formula	space group	system	theory	remark	highest spin magnetic moment among all atomic sites [μB]	lab value
FeLi2KO3	Cmcm, no. 63	-	r²SCAN	-	3.850	-
AlCo2Mo	P4/mmm, no. 123	-	PW91	doubtful	0.177	-
Co4La7C9	C2/m, no. 12	-	GGA-PBE	-	0.000	-
Cr3VNi2O8	Cm, no. 8	-	PBE+U	-	2.920	-
Mo2NiAgO8	C2/c, no. 15	-	r²SCAN	-	1.660	-
CrBaNaF6	P-31c, no. 163	-	PBE+U	-	2.910	-
nickel(II) bromide	P-3m1, no. 164	relaxed from the octahedral 1T phase	rev-vdW-DF2	-	1.346	NiBr2 (R-3m): ordered moment = 2 μB (for Ni)
manganese(II) sulfide	R-3m, no. 166	-	DFT-LDA	-	4.059	MnS (α, Fm-3m): ordered moment = 5 μB (for Mn, 4.2 K)